Co$_2$NiSi$_6$ (I4/mmm, No. 139) by revPBE => cell volume per atom 13.2 Å³/atom
LiGaMo$_2$O$_8$ (P$\bar{1}$, No. 2) by r2SCAN => cell volume per atom 13.0 Å³/atom [measured: volume 12.93 Å³/atom (293 K, diffraction)]